DFT results

| Crystal | Space group | Theory | Volume [Å³/atom] | observed |
|---|---|---|---|---|
| chalcopyrite CuInSe2 | I-42d | PET-OMAD-S (machine-learned potential) | 24.1 | volume 24.26 Å³/atom (diffraction) |
| RbBSe3 | P21/c | r2SCAN meta-GGA | 27.7 | volume 26.77 Å³/atom (diffraction) |
| indium fluoride | R-3c | GGA-PBEsol | 15.3 | volume 15.19 Å³/atom (diffraction) |
| B2 YAu | - | GGA-PBE | 23.4 | volume 22.54 Å³/atom (diffraction) |